With GGA-PBE, we obtain for CoNiO2 (P2/m, #10) (+2.4% biaxial strain in the (100) plane) a volume of 9.6 Å³ per atom.

With PET-MAD-S 1.6 (machine-learned potential), we obtain for orthorhombic Ni3Sn2 (+2% biaxial strain in the (001) plane) a volume of 15.2 Å³ per atom.

Calculations on Ge3Sc2Se3Te3 (C2/m, #12) with GGA-PBE yield a shortest distance from Sc to its first shell of neighbours of 2.721 Å and a longest distance from Sc to its first shell of neighbours of 3.039 Å.

Measurements on unstrained ZnO (P63mc) find a volume of 11.90 Å³/atom (293 K, diffraction). Calculations on ZnO (-2% uniaxial strain along [0001]) with PET-OMAD-S (machine-learned potential) yield a volume of 11.7 Å³ per atom.

With GGA-PBE, we obtain for TiNb3Al2C2 (P-3m1) (-1% biaxial strain in the (0001) plane) a volume of 14.3 Å³ per atom.

Calculations on MgZn2O3 (Cmc21) (-2% uniaxial strain along [010]) with GGA-PBEsol yield an energy relative to the unstrained cell of 1.755 meV/atom and a uniaxial stress, positive in tension of -2.220 GPa.

Calculations on GeSiO4 (Cmmm, #65) with SevenNet-l3i5+D3(BJ) (machine-learned potential) yield a lowest optical phonon at the zone centre (negative if imaginary) of 182.9 cm⁻¹.

Calculations on B3P2N (Cmc2_1, #36) with GGA-PBEsol yield a lattice constant a of 8.963 Å, a lattice constant b of 5.145 Å, a lattice constant c of 4.911 Å, a density of 3.179 g/cm³ and a mean distance to the nearest neighbour of 1.708 Å.

With HSE, we obtain for ScHf2TaO8 (I-4, #82) a calculated band gap of 5.29 eV.

With PW91, we obtain for HfZr3O8 (Pmmm, #47) a hole mass (harmonic mean over directions) of 2.012 m_e.

With r²SCAN, we obtain for Li2RhPtGa4 (R-3m) (-1% biaxial strain in the (0001) plane) a calculated band gap of 0.00 eV.

With PBE+D4, we obtain for InGa3Se3S (P3m1, #156) (+4.5% shear strain between [11-20] and [0001]) a calculated smallest direct gap of 0.550 eV.

Calculations on SnGeS2 (Pmc2_1, #26) with DFT-LDA yield a formation energy of -0.44 eV per atom.

With r²SCAN, we obtain for TaGe2 (I4/mmm) (at 3 GPa) a density of states within about 0.2 eV of the Fermi level of 0.253 states/eV per atom and a mean Fermi velocity of 8.529 10⁵ m/s.

With RPBE, we obtain for InGaPBi (P3m1) a mean Fermi velocity of 3.317 10⁵ m/s.

With GGA-PBE, we obtain for Y2CoNi2P5 (Ibam, #72) a net magnetic moment of 0.00 μB per atom.

Calculations on Si3CGe2 (P3m1, #156) (+3% biaxial strain in the (0001) plane) with GGA-PBEsol yield a volume of 18.3 Å³ per atom.

Calculations on Mg3ZnO4 (P4/mmm, #123) with GGA-PBEsol yield a shear modulus (Hill average) of 110.4 GPa, a Young's modulus (Hill average) of 271.6 GPa and an energy relative to the Pm-3m structure of 2.48 meV/atom.

Calculations on TaWTiN3 (Cm, #8) (+0.5% uniaxial strain along [010]) with GGA-PBE yield a volume of 10.3 Å³ per atom.

Calculations on SnSi3O8 (P2/m, #10) with GGA-PBE yield a mean distance from the Sn site to its 6 nearest neighbours of 2.037 Å.

With DFT-LDA, we obtain for Fe2PtPd (Cmmm, #65) a net magnetic moment of 1.61 μB per atom.

With PET-OMAD-S (machine-learned potential), we obtain for Ge2SeTe (R-3m) a volume of 23.6 Å³ per atom.

With DFT-LDA, we obtain for Cd3Ga2SnO8 (Cm) a calculated smallest direct gap of 0.545 eV.

With GFN1-xTB (tight binding), we obtain for PbSi5C6 (P3m1, #156) (+1.6% biaxial strain in the (10-10) plane) a volume of 12.5 Å³ per atom.

With r2SCAN+rVV10, we obtain for Cr2AsBr2I (Pmm2, #25) (on the lattice of Cr2PBr2I) a net magnetic moment of 1.00 μB per atom.

Calculations on ScBi2FeO6 (R3, #146) (-1.5% uniaxial strain along [0001]) with PET-OMat-S (machine-learned potential) (remark: not the ground state; without LO-TO splitting) yield a highest zone-center phonon frequency of 636 cm⁻¹.

Calculations on InGa4N5 (R3m, #160) with PET-OMat-S (machine-learned potential) yield a lowest optical phonon at the zone centre (negative if imaginary) of 70.11 cm⁻¹.

Calculations on Ti3Fe3Sn2 (P-6m2, #187) with GGA-PBEsol yield a calculated band gap of 0.00 eV.

Calculations on HfPdAl (F-43m, #216) with GGA-PBEsol yield a formation energy of -0.50 eV per atom.

With PBE+U, we obtain for EuPd2Ge (Pnma, #62) a formation energy of -0.72 eV per atom.

Calculations on CsCuO (Cmcm, #63) with rSCAN (remark: doubtful: it includes the strain energy of another functional's geometry) yield a formation energy of -1.06 eV per atom.

Calculations on Au2Cu2In3Sn (Pmm2, #25) (-0.5% biaxial strain in the (001) plane) with GGA-PBE yield a density of states within about 0.2 eV of the Fermi level of 0.328 states/eV per atom, an energy relative to the unstrained cell of 0.308 meV/atom and a mean in-plane stress, positive in tension of -0.469 GPa.